[an optimally tuned hybrid with spin-orbit coupling] ordered CuGa0.5Al0.5Te2 (I-4): computed bandgap = 1.6 eV [measured: CuGa0.5Al0.5Te2 (alloy, I-42d): band gap = 1.45 eV (nanostructure)]
[hybrid DFT (HSE06)] P (C2/m): computed bandgap = 3.4 eV [measured: P (black phosphorus, Cmce): band gap = 0.3 eV (bulk)]
[hybrid DFT (HSE06)] CuSSb (Pnma): computed bandgap = 0.6 eV
[DFT (r2SCAN)] C8Nb6Zr3 (P-31m): computed bandgap = 0.0 eV